Calculations on cubic Ag2O [Pn-3m, no. 224] with BLYP (remark: without LO-TO splitting) yield a highest Γ-point phonon frequency of 482 cm⁻¹. Experiment gives it a highest zone-centre phonon of 540 cm⁻¹ (powder, 300 K, far-infrared absorption).
Calculations on ordered Na0.5Li0.5CuSe [P4mm, no. 99] (+3% uniaxial strain parallel to [001]) with PBEsol (remark: without LO-TO splitting) yield a highest Γ-point phonon frequency of 229 cm⁻¹.
Calculations on ordered InGa0.5Al0.5O3 [P-6m2, no. 187] (at 2 GPa) with SevenNet-l3i5 (machine-learned potential) (remark: without LO-TO splitting) yield a highest Γ-point phonon frequency of 687 cm⁻¹.
Calculations on Ag10Cu2Sn3Sb [Pm, no. 6] with MACE-MPA-0 (machine-learned potential) (remark: without LO-TO splitting) yield a highest Γ-point phonon frequency of 141 cm⁻¹.
Calculations on an atomically thin sheet of MgAl2H8 with PET-OMat-S (machine-learned potential) (remark: without LO-TO splitting) yield a highest Γ-point phonon frequency of 2031 cm⁻¹.
Calculations on NiSc [Pm-3m, no. 221] (+3% biaxial strain in (001), no Poisson relaxation) with MACE-MPA-0 (machine-learned potential) (remark: without LO-TO splitting) yield a highest Γ-point phonon frequency of 153 cm⁻¹.
Calculations on YScTa2O8 [Cm] with SevenNet-0 (machine-learned potential) (remark: without LO-TO splitting) yield a highest Γ-point phonon frequency of 900 cm⁻¹.
Calculations on NbP [I41md, no. 109] (+0.8% (001) biaxial strain) with PET-OMAD-S (machine-learned potential) (remark: without LO-TO splitting) yield a highest Γ-point phonon frequency of 365 cm⁻¹. Experiment gives unstrained NbP (I41md) a highest zone-centre phonon of 391 cm⁻¹ (single crystal, Raman at room temperature).
With PET-MAD-S 1.6 (machine-learned potential), we obtain for MgLi2 [Fd-3m, no. 227] (remark: without LO-TO splitting) a highest Γ-point phonon frequency of 505 cm⁻¹.
Calculations on Ca2ZrSnO6 [P4/mmm, no. 123] with MACE-MPA-0 (machine-learned potential) (remark: without LO-TO splitting) yield a highest Γ-point phonon frequency of 790 cm⁻¹.
Calculations on InBPAs [P3m1] with PBEsol (remark: without LO-TO splitting) yield a highest Γ-point phonon frequency of 691 cm⁻¹.
Calculations on NbCoSi2 [P4/mmm, no. 123] with PET-OMat-S (machine-learned potential) (remark: without LO-TO splitting) yield a highest Γ-point phonon frequency of 390 cm⁻¹.
Calculations on Ni12Sn3Sb [Pmm2, no. 25] with MACE-MPA-0 (machine-learned potential) (remark: without LO-TO splitting) yield a highest Γ-point phonon frequency of 231 cm⁻¹.
With MACE-MPA-0 (machine-learned potential), we obtain for DyNbS4 [I-4m2, no. 119] (remark: without LO-TO splitting) a highest Γ-point phonon frequency of 314 cm⁻¹.
With PW91, we obtain for NaCl-type YSb (remark: without LO-TO splitting) a highest Γ-point phonon frequency of 159 cm⁻¹.
With MACE-MPA-0 (machine-learned potential), we obtain for an atomically thin sheet of MoTe2 (remark: without LO-TO splitting) a highest Γ-point phonon frequency of 269 cm⁻¹.
With PET-MAD-S 1.6 (machine-learned potential), we obtain for In2Ga2PBi3 [Pmm2, no. 25] (remark: without LO-TO splitting) a highest Γ-point phonon frequency of 295 cm⁻¹.
Calculations on L12 TaIr3 [Pm-3m] with CHGNet 0.3.0 (machine-learned potential) (remark: without LO-TO splitting) yield a highest Γ-point phonon frequency of 102 cm⁻¹.
Calculations on ordered W0.5Mo0.5Se2 [P-6m2, no. 187] with GFN1-xTB (tight binding) (remark: doubtful: it relaxed to a cell whose proportions differ from the given one's by over 8%; without LO-TO splitting) yield a highest Γ-point phonon frequency of 305 cm⁻¹.
With PBEsol, we obtain for PbB2GeO6 [R-3, no. 148] (remark: without LO-TO splitting) a highest Γ-point phonon frequency of 1221 cm⁻¹.
Calculations on an atomically thin sheet of SnSe2 with PBE (remark: without LO-TO splitting) yield a highest Γ-point phonon frequency of 250 cm⁻¹.
With PBE, we obtain for KCdCO3F [P-6m2, no. 187] (remark: without LO-TO splitting) a highest Γ-point phonon frequency of 1415 cm⁻¹. Experimentally, it has a highest zone-centre phonon of 1432 cm⁻¹ (powder, FTIR absorption in KBr).
With r2SCAN, we obtain for γ-CuTi-type ZrAg (-1% (100) biaxial strain) (remark: without LO-TO splitting) a highest Γ-point phonon frequency of 214 cm⁻¹.
Calculations on RuZrTiN3 [P3m1, no. 156] with PET-OMat-S (machine-learned potential) (remark: without LO-TO splitting) yield a highest Γ-point phonon frequency of 596 cm⁻¹.